Simulation summary

When InBiBa₂Se₅ (space group #36) is calculated with r2SCAN, the highest principal lattice thermal conductivity (LTC) at 300 K from an r2SCAN phonon BTE calculation is 1.81 W/(m·K).
We ran r²SCAN+rVV10 on GaMg₂CuSe₄ (space group #121) and found that its highest principal lattice thermal conductivity (LTC) at 300 K from an r2SCAN phonon BTE calculation is 6.23 W/(m·K).
We ran r2SCAN on chalcopyrite CuGaS2 (space group I-42d) (temperature: 300) and found that its highest principal lattice thermal conductivity (LTC) at 300 K from an r2SCAN phonon BTE calculation is 12.00 W/(m·K), its isotropic average of the lattice thermal conductivity tensor at 300 K without isotopic disorder (phonon Boltzmann equation, r2SCAN meta-GGA) is 11.11 W/(m·K), its r2SCAN BTE 4ph share of heat-carrying phonon scattering at T = 300 K is 13.7 %, its κ-weighted median phonon MFP (r2SCAN, BTE, 300 K) is 216.6 nm, its lattice thermal conductivity along the a axis at 300 K from the Boltzmann transport equation with r2SCAN is 10.56 W/(m·K) and its κph(300 K) parallel to b from the Peierls–Boltzmann equation at the r²SCAN level is 10.56 W/(m·K). As measured, CuGaS2 (I-42d) has a thermal conductivity of 9.3 W/(m K) (295 K).
We ran r2SCAN on Zn2InPN4 (space group Pmn21) and found that its highest principal lattice thermal conductivity (LTC) at 300 K from an r2SCAN phonon BTE calculation is 31.46 W/(m·K) and its lattice thermal conductivity enhancement on isotopic purification at 300 K (r2SCAN) is 2.68 %.